According to PBEsol, ordered MgS0.5Te0.5 (P3m1) (2 GPa) has a mean atomic volume of 26 Å³ per atom.

According to r²SCAN, Hg3 S4 Sb1 (P-43m) has a mean atomic volume of 28 Å³ per atom.

According to CAM-B3LYP, mercury titanate (R-3) has a mean atomic volume of 12 Å³ per atom.

According to r2SCAN-L, Ni1 Ru2 W1 (P4/mmm) has a mean atomic volume of 14 Å³ per atom.

At the HISS+SOC level, Hg3 Se1 Te2 (I-4m2) shows a mean atomic volume of 32 Å³ per atom.

At the PET-OMat-S (machine-learned potential) level, Bi1 Li1 Sr1 (I4_1md) shows a mean atomic volume of 31 Å³ per atom.

At the r²SCAN level, In4GeBi2S (I-42m) shows a mean atomic volume of 33 Å³ per atom.

At the revTPSS level, tantalum phosphide (I4_1md) shows a mean atomic volume of 16 Å³ per atom.

According to r²SCAN, silicon dioxide (I4/m) has a mean atomic volume of 9 Å³ per atom. Experimentally, SiO2 (P3221) has a volume of 13.03 Å³/atom (diffraction).

At the MS2 level, Ag1 Pd2 Zn1 (Fm-3m) (12 GPa) shows a mean atomic volume of 14 Å³ per atom.

At the r2SCAN+SOC level, Ba1 Cu1 Ge3 (I4mm) shows a mean atomic volume of 21 Å³ per atom.

According to r²SCAN, NbW (Fd-3m) has a mean atomic volume of 17 Å³ per atom.

At the r²SCAN level, Ge1 Hf2 N1 (P6_3/mmc) (+1.2% biaxial strain parallel to (0001)) shows a mean atomic volume of 15 Å³ per atom.

According to HSE06, ordered Cd0.25Hg0.25Zn0.5Te0.75Se0.25 (Cm) has a mean atomic volume of 31 Å³ per atom.

According to r²SCAN, ordered Ba0.5Ca0.5S (R-3m) has a mean atomic volume of 28 Å³ per atom.

At the PBEsol level, Ag1 Ba1 O2 (Cmmm) shows a mean atomic volume of 16 Å³ per atom.

At the r²SCAN level, PtCoO2 (R-3m) shows a mean atomic volume of 10 Å³ per atom.

According to r2SCAN+D3(BJ), B2 YCd (Pm-3m) has a mean atomic volume of 26 Å³ per atom. Measurements on it find a volume of 25.72 Å³/atom (diffraction).

At the rVV10 level, Mg3 Zr2 (R-3m) (+2% biaxial strain parallel to (0001)) shows a mean atomic volume of 24 Å³ per atom.

At the PBEsol level, Hf4 N1 (Cmmm) shows a mean atomic volume of 18 Å³ per atom.

At the r²SCAN level, alpha-LiFeO2-type lithium indium oxide shows a mean atomic volume of 11 Å³ per atom.

At the HSE06 level, RbN3 (P4/mmm) shows a mean atomic volume of 20 Å³ per atom.

At the r²SCAN level, NbW3CN3 (Pmm2) shows a mean atomic volume of 10 Å³ per atom.

According to r2SCAN+D3(BJ)-ATM, Cl6 Cs1 I1 (R-3m) has a mean atomic volume of 32 Å³ per atom.